niobium(IV) selenide (P6$_3$/mmc, hexagonal), two-dimensional structure, number of layers: 3 by SCAN => work function 5.70 eV; vs experiment: NbSe2 (P63/mmc): work function = 5.9 eV
Mg$_2$Au$_3$ (P$\bar{3}$m1, trigonal), (0001) facet, film 11.2 angstroms in thickness by r2SCAN => work function 3.55 eV
MoHfP (P$\bar{6}$2m, hexagonal), (10$\bar{1}$0) facet, film 5.9 angstroms in thickness by PBEsol => work function 4.08 eV
WNbO$_4$, (010) slab, thickness ≈ 11 Å, indexed as {110} in the underlying tetragonal cell by PBE => work function 4.65 eV
delta-TiH2 (Fm-3m), (111) surface, 23.0 Å film by PBE => work function 4.14 eV
SnGe, (100) slab, ~11 Å thick, outermost Sn replaced by Si by r2SCAN => work function 4.27 eV
C40 niobium disilicide, (0001) facet, film 10.9 angstroms in thickness by PBEsol => work function 4.13 eV; vs experiment: NbSi2 (P6222): work function = 4.2 eV
TiTaSiGe (Pmn21), (100) surface, 3.5 Å film by PBE => work function 4.04 eV
Ti2Ni2GeSi (P21/m), (010) surface, 5.5 Å film by PBEsol => work function 4.60 eV
sodium zinc antimonide (P4/nmm, tetragonal), (100) facet, film 11.2 angstroms in thickness by PBE => work function 3.62 eV
ZnMg$_2$O$_3$, (001) slab, t$_{film}$ ≈ 9 Å, surface ∥ parent {110}_cubic, outermost Mg → Cu by PBE+rVV10L => work function 5.75 eV
FeMnSSe (Pmm2, orthorhombic), two-dimensional structure, layer count 1 by LDA (remark: doubtful) => work function 4.60 eV
Ga$_2$In$_2$K (I4/mmm, tetragonal), (100) facet, film 4.6 angstroms in thickness by r2SCAN => work function 3.29 eV
AuSbS2 (P4mm), sheet, 3 layers by RPBE+D3 (remark: doubtful) => work function 4.90 eV
V (Im-3m), (110) surface, 16.7 Å film by PBEsol => work function 4.86 eV; vs experiment: V (Im-3m): work function = 4.12 eV (thermionic)
Fe2CoNi (Imm2), (100) surface, 7.4 Å film by LDA => work function 4.62 eV